With rMS-RPBEl, we obtain for Nb2Pd3Ag in P4mm (on the lattice of Hf2Pd3Ag) an electronic density of states near the Fermi level (within about 0.2 eV) of 0.690 states/eV per atom.
Calculations on ordered In$_{0.625}$Al$_{0.125}$Ga$_{0.25}$P$_{0.125}$As$_{0.875}$ in No. 6 ((100) in-plane biaxial strain of -4.5%, no out-of-plane cell relaxation) with HSE06 yield a mean NN distance of 2.461 Å, a minimum distance from Ga to its nearest neighbors of 2.375 Å and a longest Ga–X distance (X = first-shell neighbor) of 2.429 Å.
With LAK, we obtain for BeO in No. 225 a cell volume per atom of 6.0 A^3/atom. Measurements on BeO (P63mc) find a volume of 6.90 Å³/atom (diffraction).
With PBEsol, we obtain for TaAg5 in C2/m a cell volume per atom of 16.7 A^3/atom.
Calculations on AsC$_{2}$GaMn$_{4}$ in No. 187 (at 1.5 GPa) with PBEsol yield a reflectivity at 589 nm of 51.73 %, a refractive index at 589 nm of 3.663, an extinction coefficient κ (λ = 589 nm) of 2.934, a refractive index at 193 nm of 1.494 and an extinction coefficient κ (λ = 193 nm) of 2.708.
Calculations on BeCu2PbSe4 in C2 with PBEsol yield a cell volume per atom of 21.9 A^3/atom.
Calculations on CoGa$_{2}$MgRh$_{4}$ in No. 123 (+2.4% [001]/[110] shear strain) with r2SCAN yield a theoretical electronic band gap of 0.00 eV.
With HSE06+D3(BJ), we obtain for C$_{3}$H$_{3}$N$_{3}$S$_{3}$ in No. 2 a cell volume per atom of 13.4 A^3/atom. When it is measured, the volume is 13.54 Å³/atom (173 K, diffraction).